{"compound": "corundum-type Mg4Ta2O9", "space_group": "P-3c1", "system": "ion: Mn2+", "method": "a hybrid's calculation of manganese's light (HSE06 ΔSCF on r2SCAN+U's structure, scaled to measurement)", "Mn²⁺ emission energy [eV]": 1.89}
{"compound": "Y13C62", "space_group": "P-1", "method": "PBEsol", "elastic shear modulus [GPa]": 73, "Young's modulus E [GPa]": 181}
{"compound": "La3PaO7", "space_group": "Cmcm", "method": "r2SCAN+rVV10", "elastic shear modulus [GPa]": 64, "Young's modulus E [GPa]": 167}
{"compound": "cubic N2O4", "method": "r2SCAN+rVV10", "self-trapping energy EST of a hole [eV]": 0.70, "ε_STH − ε_VBM [eV]": 1.80}
{"compound": "H2Si2O3", "space_group": "R-3", "method": "HSE06", "calculated bandgap energy [eV]": 8.10}
{"compound": "Cs2Sr4Te5", "space_group": "P-3m1", "system": "(0001) surface", "method": "r2SCAN+rVV10", "specific surface energy [J/m^2]": 0.10}
{"compound": "CaTi2VSb4", "space_group": "Fmmm", "method": "r2SCAN", "net spin moment [μB per atom]": 0.00}
{"compound": "La4YON4", "space_group": "I4/m", "system": "(310) surface", "method": "r2SCAN+rVV10", "specific surface energy [J/m^2]": 0.99}
{"compound": "Mn3Ge2O10", "space_group": "Cm", "method": "r2SCAN", "volume per atom [A^3/atom]": 12.2}
{"compound": "LiAlTe2", "space_group": "P-4m2", "method": "HSE06", "calculated bandgap energy [eV]": 2.40}
{"compound": "CsTi3Sb3", "space_group": "C2/m", "method": "r2SCAN+rVV10", "ρ [g/cm³]": 5.74, "E_compound − E_competing phases [meV per atom]": 27, "cohesion energy [eV/atom]": 3.99, "electronic DOS g(EF) [per eV per atom]": 0.50}
{"compound": "Cu16Zn7SnGe8S32", "space_group": "P-4", "method": "r2SCANh", "volume per atom [A^3/atom]": 18.9}
{"compound": "CaCd(SO4)2", "space_group": "I-4m2", "method": "r2SCAN", "net spin moment [μB per atom]": 0.00}
{"compound": "Gd4LuSc3O12", "space_group": "P-1", "method": "r2SCAN", "remark": "the magnetic order is undecided", "largest atom-resolved magnetic moment [μB]": 6.84, "μ0M [T]": 0.00, "energy of the lowest non-ferromagnetic order relative to the ferromagnetic state [meV per magnetic atom]": -3}
{"compound": "Zr3C2Te", "space_group": "P63/mmc", "method": "r2SCAN, from the elastic constants", "polycrystalline longitudinal sound velocity [km/s]": 6.59, "vt (polycrystal) [km/s]": 3.93, "θD from the elastic constants Cij [K]": 510}
{"compound": "β-Y2Si2O7", "method": "DD-RSH-CAM with spin-orbit coupling", "calculated Eg^dir − Eg (DD-RSH-CAM) [eV]": 0.00}
{"compound": "HfAuGa", "space_group": "F-43m", "method": "PBE0", "net spin moment [μB per atom]": 0.00}
{"compound": "Sr15Ta8MoO24N8", "space_group": "P1", "method": "r2SCAN", "ρ [g/cm³]": 6.73, "E_compound − E_competing phases [meV per atom]": 106, "cohesion energy [eV/atom]": 6.27}
{"compound": "Rb2W2O7", "space_group": "C2/c", "method": "r2SCAN", "volume per atom [A^3/atom]": 19.7}
{"compound": "CaZr3C2N2", "space_group": "R-3m", "method": "r2SCAN", "ρ [g/cm³]": 5.76, "E_compound − E_competing phases [meV per atom]": 22, "cohesion energy [eV/atom]": 6.85, "electronic DOS g(EF) [per eV per atom]": 0.09}
{"compound": "Fe4GaS8", "space_group": "F-43m", "method": "r2SCAN+rVV10", "ρ [g/cm³]": 4.23, "E_compound − E_competing phases [meV per atom]": 123, "cohesion energy [eV/atom]": 4.13, "electronic DOS g(EF) [per eV per atom]": 0.31}
{"compound": "MgAl2O4", "space_group": "P3m1", "observed": "MgAl2O4 (Fd-3m): volume 9.87 Å³/atom (diffraction)", "method": "r2SCAN", "volume per atom [A^3/atom]": 9.5}
{"compound": "Cu2SiO3", "space_group": "P4_1", "method": "HSE06", "net spin moment [μB per atom]": 0.00}
{"compound": "Gd2Th2UO10", "space_group": "C2/m", "method": "r2SCAN", "formation energy of a surface O vacancy [eV]": 2.95}
{"compound": "orthorhombic Cu2GeSe3", "observed": "density 5.57 g/cm³", "method": "r2SCAN", "ρ [g/cm³]": 5.60, "E_compound − E_competing phases [meV per atom]": 12, "cohesion energy [eV/atom]": 3.50}
{"compound": "pseudowollastonite-type SrSiO3", "method": "r2SCAN", "elongation ratio of the Wulff shape": 1.44, "ECS flatness": 1.13, "Wulff area ratio A_{hkl}/A_total for the dominant form [%]": 27, "weighted surface energy of the Wulff shape [J/m^2]": 0.85, "ΔEf (5 nm particle) [eV/atom]": -3.163}
{"compound": "Ta2NbRu", "space_group": "Fm-3m", "method": "r2SCAN", "ρ [g/cm³]": 13.93, "E_compound − E_competing phases [meV per atom]": 20, "cohesion energy [eV/atom]": 7.45, "electronic DOS g(EF) [per eV per atom]": 0.59}
{"compound": "nisbite (NiSb2)", "system": "V_{Ni}[0] defect", "method": "r2SCAN", "change in total cell magnetization due to one vacancy [μB]": 0.00}
{"compound": "MgNi2O4", "space_group": "Imma", "system": "element: O, face: (1 0 1)", "method": "r2SCAN+U", "formation energy of a surface O vacancy [eV]": 1.50}
{"compound": "Ge6AsN7", "space_group": "P31c", "method": "HSE06", "calculated bandgap energy [eV]": 2.77}
{"compound": "Ti5Fe2Ru8Sn2Si3", "space_group": "I4/mmm", "system": "(116) surface plane", "method": "r2SCAN+rVV10", "workfunction [eV]": 4.11}
{"compound": "TiGeSi10N16", "space_group": "Pm", "system": "(100) surface", "method": "r2SCAN", "remark": "may be polar", "specific surface energy [J/m^2]": 2.20}